Simulation summary

| formula | space group | system | functional | result | experiment |
|---|---|---|---|---|---|
| ilmenite-type MgGeO<sub>3</sub> | No. 148 | -3% uniaxial strain along [0001] | CHGNet 0.3.0+D3(BJ) (machine-learned potential) | volume per atom 9.7 Å^3/atom | unstrained MgGeO3 (R-3): volume 9.67 Å³/atom (diffraction) |
| 2H-CdI<sub>2</sub> | No. 164 | - | HSE06+BSE | exciton binding energy (lowest direct state) 0.539 eV; refractive index at 589 nm including excitonic effects 2.508 | CdI2 (phase not stated): exciton binding energy 0.17 eV (single crystal, metastable exciton X1 near 6 eV, above the fundamental edge, reflectivity), refractive index 2.7 (at 600 nm) |
| Ag<sub>2</sub>NbAsO<sub>6</sub> | No. 2 | - | DFT-HSE06 | calculated direct band gap 3.516 eV | - |
| InGa2BAs2P2 | Cm | - | DFT-HSE06 | electron band mass 0.15 m₀ | - |
| Ta5Fe | Cmmm | - | HISS | calculated bandgap energy 0.00 eV | - |
| ordered K<sub>0.75</sub>Rb<sub>0.25</sub>Br | No. 65 | - | DFT-PBEsol | electron band mass 0.37 m₀ | - |
| ordered BeCdSe<sub>0.5</sub>Te<sub>1.5</sub> | No. 42 | - | DFT-HSE06 | calculated bandgap energy 2.21 eV | - |
| MgYCu2Ga2 | P-3m1 | - | DFT-HSE06 | density of electronic states g(E) within roughly 0.2 eV on either side of the Fermi level 0.396 states/eV per atom | - |